Calculated properties

A (010)-oriented surface of aluminum gallium antimonide Al5GaSb6 [Cm] (t_film = 19.8 Å) was studied in HSE06@PBE, where its calculated minimum direct band gap equals 1.582 eV.
As measured, FeSe (P4/nmm) has a work function of 5.05 eV (on the (001) face, by laser photoemission, on a cleaved crystal). Within DFT-LDA, an atomically thin sheet of iron selenide FeSe [P4/nmm] (3 layers thick) (remark: doubtful) is found to have an electron work function of 4.2 eV.
Al substituting for Co in RuCo2NiSi8 [P4/mmm] (1 in 4) was studied in GGA-PBEsol, where its unit-cell edge length a equals 5.484 angstrom, its unit cell dimension c equals 5.467 angstrom, its average of the 8 shortest interatomic distances from the doping site equals 2.551 angstrom and its relative change in volume per atom equals 3.976 %.
The (11-20) surface of AlBN2 [P3m1] (7.2 Å film) was studied in GGA-PBE, where its E_vac − E_VBM equals 5.0 eV.
Within PET-OMAD-S+D3(BJ) (machine-learned potential), a sheet of InAl2GaSe6 [Cm] (1 layer) is found to have a cleaving energy of 0.6 J/m2.
Cu3Ni3Se5S [P3m1] was studied in r2SCAN meta-GGA, where its DOS near E_F (about ±0.4 eV) equals 0.536 states/eV per atom and its enthalpy of mixing ΔH_mix from the P3m1 end members CuNiS2 and CuNiSe2 equals 0.677 meV/atom.
Within GGA-PBE, a (010)-oriented surface of hafnium tungsten oxide HfWO4 [Cmmm] (t_film = 7.0 Å) is found to have an electron work function of 3.5 eV.
Within r2SCAN meta-GGA, N-site C in rock-salt ZrN (substituted fraction x = 1/16) is found to have a unit-cell edge length a of 4.596 angstrom, an average of the 6 shortest interatomic distances from the doping site of 2.281 angstrom and a relative change in volume per atom of 0.514 %.